{"compound": "Nb2TaNa3O9", "space_group": "Amm2", "method": "PBEsol", "remark": "doubtful", "hole effective mass (harmonic mean over directions) [m0]": 1.662}
{"compound": "ordered BeZn0.5Cd0.5O2", "space_group": "Pm", "method": "PBEsol", "ΔHf [eV per atom]": -1.89}
{"compound": "hcp copper", "space_group": "P6_3/mmc", "method": "PBE", "unit-cell parameter a [Å]": 2.571, "cell length c [Å]": 4.195, "density [g/cm^3]": 8.788, "mean nearest-neighbour (NN) spacing [Å]": 2.570, "separation of the closest pair of atoms [Å]": 2.570, "expt.": "Cu (cubic, Fm-3m): density = 8.96 g/cm³ (298 K)"}
{"compound": "KLaZrTiO6", "space_group": "I-4", "method": "MACE-MPA-0 (machine-learned potential)", "highest phonon frequency at q = 0 for the cell used in the calculation [cm-1]": 748.2}
{"compound": "CaSrAsBr", "space_group": "P4/mmm", "method": "PBE", "cell volume per atom [Å³/atom]": 30.0}
{"compound": "LiRh", "space_group": "P-6m2", "system": "(11-20) surface, 3.9 Å film", "method": "PBEsol", "calculated band gap Eg [eV]": 0.00, "expt.": "bulk LiRh (P-6m2): band gap = 0 eV (a metal, no gap)"}
{"compound": "Lu6TaNbO14", "space_group": "C2/m", "method": "RPBE", "remark": "doubtful: it includes the strain energy of another functional's geometry", "Lu3NbO7–Lu3TaO7 mixing energy (Cmcm endmembers as reference) [meV atom⁻¹]": 0.126}
{"compound": "rutile (titanium dioxide)", "system": "(001) slab, film 7.4 angstroms in thickness", "method": "PBEsol", "electron affinity χ [eV]": 4.22, "expt.": "TiO2 (rutile, P42/mnm): electron affinity = 4 eV"}
{"compound": "ordered Si0.5Ge0.5", "space_group": "I-4m2", "system": "substitutional Al impurity at the Si site (Al_Si) (next to 2 Ge and 2 Si), substitution level 1/15", "method": "BLYP", "calculated largest energy gap near the Fermi level [eV]": 0.692, "calculated energy of the lowest unoccupied state relative to the highest occupied state [eV]": 0.000, "expt.": "Si0.5Ge0.5 (alloy, amorphous): optical gap = 1.45 eV (film, hydrogenated a-Si,Ge:H, about 50 at.% Ge, glow discharge, Tauc plot)"}
{"compound": "Zn2MgO3", "space_group": "P3m1", "system": "substitutional F impurity at the O site (F_O) (next to 3 Mg and 1 Zn), substitution level 1/12", "method": "r2SCAN", "substitution energy [eV]": 0.62}
{"compound": "Ga4In2Sb3As3", "space_group": "P3m1", "system": "neutral interstitial Ga (Ga_i), 36-atom cell, chemical potentials of the pure elements", "method": "PBE", "energy of formation [eV]": 1.20}
{"compound": "W2TaC3", "space_group": "P-6m2", "method": "PET-OMat-S (machine-learned potential)", "lowest zone-centre optic mode frequency (negative when imaginary) [cm-1]": 124.2}
{"compound": "VTaH", "space_group": "Cm", "method": "SevenNet-l3i5 (machine-learned potential)", "polycrystalline shear modulus in the Voigt-Reuss-Hill approximation [GPa]": 53.33, "VRH-averaged elastic modulus E [GPa]": 145.2}
{"compound": "HfZrN2", "space_group": "C2/m", "system": "O substituting for N (next to 2 Hf and 4 Zr), 25% O", "method": "PBE", "unit-cell parameter a [Å]": 10.72, "lattice constant b [Å]": 3.218, "cell length c [Å]": 5.642, "⟨d⟩ from the doped site to its 6 NNs [Å]": 2.357, "per-atom volume change ΔV/V0 [%]": 0.395}
{"compound": "ZrSi5C6", "space_group": "R3", "method": "LDA", "calculated largest energy gap near the Fermi level [eV]": 1.010, "calculated energy of the lowest unoccupied state relative to the highest occupied state [eV]": 1.010}
{"compound": "AuBeSb", "space_group": "Cmc21", "method": "LDA", "density of states within about 0.4 eV of the Fermi energy [states/eV per atom]": 0.149}